Calculated properties

Compound; Symmetry; System; Functional; Bulk modulus [GPa]; experiment
zinc-blende CuCl; F-43m, No. 216; initial symmetry R3m; RPBE; 38; bulk modulus 38.1 GPa (powder, high-pressure neutron diffraction)